First-principles data

r2SCAN run on Si2GeSn (P3m1), +1.6% biaxial strain in the (11-20) plane finished: lattice parameter along the a axis = 4.072 Å, unit-cell parameter c = 13.77 Å, ρ_calc = 4.216 g cm⁻³, mean distance to the closest neighbouring atom = 2.486 Å, shortest bond length from Sn to its first coordination sphere = 2.603 Å, maximum first-shell bond length around tin = 2.726 Å
PBE run on Ni8SiGe3 (P-6m2, #187), at 12 GPa finished: lattice parameter along the a axis = 3.934 Å, unit-cell parameter c = 9.908 Å, ρ_calc = 8.948 g cm⁻³, mean distance to the closest neighbouring atom = 2.332 Å, shortest bond length from Ni to its first coordination sphere = 2.271 Å, maximum first-shell bond length around nickel = 2.620 Å
PBE run on LiMoN2 (R3m, #160), -1% biaxial strain in the (10-10) plane finished: lattice parameter along the a axis = 2.904 Å, unit-cell parameter c = 15.85 Å, ρ_calc = 5.675 g cm⁻³, mean distance to the closest neighbouring atom = 2.082 Å, shortest bond length from N to its first coordination sphere = 2.066 Å, maximum first-shell bond length around nitrogen = 2.449 Å [experiment: unstrained LiMoN2 (R3m): a = 2.867, c = 15.801 Å (powder, neutron diffraction)]
PBE run on SrPbZr2O6 (Pmm2, #25) finished: lattice parameter along the a axis = 4.158 Å, unit-cell parameter b = 8.349 Å, unit-cell parameter c = 4.272 Å, ρ_calc = 6.420 g cm⁻³, mean distance to the closest neighbouring atom = 2.162 Å, shortest bond length from Sr to its first coordination sphere = 2.705 Å